{"compound": "B2 PdAl", "space_group": "No. 221", "system": "uniaxially strained by +1% along [111]", "method": "HSE06", "calculated electronic band gap [eV]": 0.00}
{"compound": "MnFe2PdNi2", "space_group": "No. 99", "method": "LDA", "calculated electronic band gap [eV]": 0.00}
{"compound": "AgNi3Al4", "space_group": "No. 123", "method": "PBEsol", "calculated electronic band gap [eV]": 0.00}
{"compound": "PdO2F5", "space_group": "P1", "system": "at 1.5 GPa", "method": "r2SCAN+D3(BJ)", "calculated electronic band gap [eV]": 0.00}
{"compound": "ordered MgGe0.5Si0.5P2", "space_group": "No. 82", "method": "r2SCAN", "calculated electronic band gap [eV]": 1.73}
{"compound": "VPt2S6", "space_group": "No. 148", "system": "FM", "method": "mBEEF", "calculated electronic band gap [eV]": 0.00}
{"compound": "SiC", "space_group": "No. 156", "system": "(11-20) in-plane biaxial strain of +2%, no out-of-plane cell relaxation", "method": "HSE06", "calculated electronic band gap [eV]": 2.48, "experiment": "unstrained SiC (6H, P63mc): band gap 2.9 eV"}
{"compound": "RbErS2", "space_group": "No. 166", "system": "uniaxially strained by +1% along [1-100]", "method": "HSE06", "remark": "doubtful: the k-points may have missed a band edge, or a crossing of bands", "calculated electronic band gap [eV]": 3.19}
{"compound": "La2YScO6", "space_group": "P-6m2", "method": "HSE06", "calculated electronic band gap [eV]": 3.03}
{"compound": "AlH3", "space_group": "No. 167", "system": "pressure: 10 GPa", "method": "HSE06@PBE", "calculated electronic band gap [eV]": 3.92, "experiment": "AlH3 (R-3c) at ambient pressure: optical gap 3.72 eV (powder, UV-vis diffuse reflectance absorption edge)"}
{"compound": "Ba2BiTaO6", "space_group": "No. 148", "system": "under +3.6% shear between [1-100] and [0001]", "method": "HSE12", "calculated electronic band gap [eV]": 3.90, "experiment": "Ba2BiTaO6 (R-3): band gap 3.2 eV (film, 40 nm, optical absorption)"}
{"compound": "C6H4IN3", "space_group": "No. 43", "method": "HSE06+D3(BJ)", "calculated electronic band gap [eV]": 4.02}
{"compound": "Li2ZnGeS2Se2", "space_group": "No. 42", "method": "r2SCAN", "calculated electronic band gap [eV]": 1.71}
{"compound": "PbCdZn2Se4", "space_group": "No. 156", "method": "revPBE0", "calculated electronic band gap [eV]": 2.53}
{"compound": "VAs", "space_group": "I41md", "method": "N12-SX", "calculated electronic band gap [eV]": 0.00, "experiment": "VAs (Pnma): band gap 0 eV (metallic, no gap)"}
{"compound": "NdRu2AsP", "space_group": "No. 107", "system": "fixed LaRu2AsP cell", "method": "LDA+U+SOC", "calculated electronic band gap [eV]": 0.00}
{"compound": "MnGeSe4", "space_group": "No. 12", "system": "without spin polarization", "method": "TASK", "calculated electronic band gap [eV]": 0.00}
{"compound": "YInMn2O7", "space_group": "Imma", "method": "HSE06", "calculated electronic band gap [eV]": 2.93}
{"compound": "In4GeSb2Te", "space_group": "No. 121", "method": "B1WC", "remark": "doubtful: the run may have ended in a false, metastable or unconverged electronic or spin state", "calculated electronic band gap [eV]": 0.00}
{"compound": "Pb5CdS3Te3", "space_group": "No. 156", "method": "GW (G₀W₀@r2SCAN)", "calculated electronic band gap [eV]": 0.74}
{"compound": "AlGaO3", "space_group": "No. 15", "method": "SCAN+rVV10", "calculated electronic band gap [eV]": 3.64, "experiment": "AlGaO3 (alloy, R-3c): band gap 6.45 eV (film, XPS energy-loss onset)"}
{"compound": "C3H9ClSi", "space_group": "No. 11", "system": "under +3.6% shear between [001] and [010]", "method": "HSE06+D3", "calculated electronic band gap [eV]": 7.23}
{"compound": "Gd6CoTe2", "space_group": "No. 189", "system": "uniaxially strained by -3% along [0001]", "method": "PBEsol", "calculated electronic band gap [eV]": 0.00}
{"compound": "WCrIr6", "space_group": "No. 123", "method": "MS2", "calculated electronic band gap [eV]": 0.00}
{"compound": "V4Mn5O12", "space_group": "No. 15", "method": "mBEEF", "calculated electronic band gap [eV]": 0.00}
{"compound": "ordered Ga0.125Al0.875P0.25As0.75", "space_group": "No. 6", "system": "(100) in-plane biaxial strain of +1%", "method": "M06-2X", "calculated electronic band gap [eV]": 4.10}
{"compound": "Mn2CrB6", "space_group": "No. 191", "method": "MS-PBEl", "calculated electronic band gap [eV]": 0.00}
{"compound": "TiSiO4", "space_group": "No. 216", "method": "DSH", "calculated electronic band gap [eV]": 9.18}
{"compound": "gamma-MnSe", "method": "WC", "remark": "not the ground state; doubtful: the gap is so narrow that the bands may be crossed or inverted", "calculated electronic band gap [eV]": 0.05, "experiment": "MnSe (P63mc): band gap 3.5 eV (nanostructure, optical gap)"}
{"compound": "ordered Sn0.5Si1.5O3", "space_group": "No. 146", "system": "fixed SnGe3O6 cell", "method": "HSE06", "calculated electronic band gap [eV]": 2.79}
{"compound": "TaWMo4RuIr", "space_group": "No. 25", "method": "PBEsol", "calculated electronic band gap [eV]": 0.00}
{"compound": "CrPt7", "space_group": "No. 225", "method": "PBEsol+DMFT", "calculated electronic band gap [eV]": 0.00}